First-principles data

compound & symmetry & case & method & remark & result & experimental value \\
\hline
Al3InS4Se2 & Cm & - & r²SCAN & - & average electron effective mass 0.36 mₑ & - \\
Lu4Si3GeO14 & Pm & - & r²SCAN & - & volume 13 Å³/atom & - \\
Nb$_4$MoSi & Cmmm & - & PBEsol & - & average DOS within approximately ±0.4 eV of the Fermi level 0.803 states/eV per atom; Voigt–Reuss–Hill shear modulus 50.93 GPa; VRH Young's modulus 140.7 GPa; ω$_{max}$(Γ) of the simulation cell 312.1 1/cm; mixing energy relative to Nb$_5$Si and Mo$_5$Si in the Cmmm structure -6.569 meV per atom; Poisson's ratio (Hill) 0.382 & - \\
niobium monoarsenide & I4$_1$md & ε$_{biax}$ = +2% in the (110) plane & vdW-DF3-opt2 & without LO-TO splitting & highest-frequency Γ mode without LO–TO splitting 266 1/cm & NbAs (I41md): highest zone-centre phonon = 268 cm⁻¹ (at room temperature, by Raman spectroscopy, on a single crystal) \\
In$_2$Ga$_2$N$_3$Sb & R3m & pressure: 4 GPa & PET-OMat-S (machine-learned potential) & - & volume 17 Å³/atom & - \\
RbCN & Pmmn & - & PBEsol & - & volume 26 Å³/atom & - \\
Zn$_2$Y & P6/mmm & - & PBEsol & - & average DOS within approximately ±0.2 eV of the Fermi level 0.733 states/eV per atom; mean Fermi speed 4.587 10⁵ m/s; Voigt–Reuss–Hill shear modulus 43.83 GPa; VRH Young's modulus 110.2 GPa; elastic constant C$_{11}$ 156.8 GPa; elastic constant C$_{12}$ 47.15 GPa & - \\
LuScZnIn & I4/mmm & - & HSE12s & - & volume 22 Å³/atom & - \\
In$_4$GaAsSb$_4$ & Imm2 & pressure: 6 GPa & BEEF-vdW & without LO-TO splitting & highest-frequency Γ mode without LO–TO splitting 222 1/cm & - \\
HfO2 & Pca21 & +1.2% shear strain between [100] and [010] & HSE06 & - & calculated minimum direct band gap 6.251 eV & unstrained HfO2 (phase not stated): smallest direct gap = 5.9 eV \\
La2AgIn3 & P3m1 & at 3 GPa & r²SCAN & - & relative volume variation -4.691 % & - \\
FrAu$_3$S$_2$ & P$\bar{3}$m1 & at the lattice parameters of FrAg$_3$S$_2$ & PBEsol & without LO-TO splitting & highest-frequency Γ mode without LO–TO splitting 347 1/cm & - \\